MACE-MPA-0+D3(BJ) (machine-learned potential) run on TiSiN2O [Cc] (remark: doubtful: it relaxed to a cell whose proportions differ from the given one's by over 8%) finished: cell volume per atom = 13.4 Å³/atom
PET-OMat-S (machine-learned potential) run on B33 ZrNi [Cmcm], at 5 GPa finished: cell volume per atom = 16.1 Å³/atom [lab value: ZrNi (Cmcm) at ambient pressure: volume 16.65 Å³/atom (diffraction)]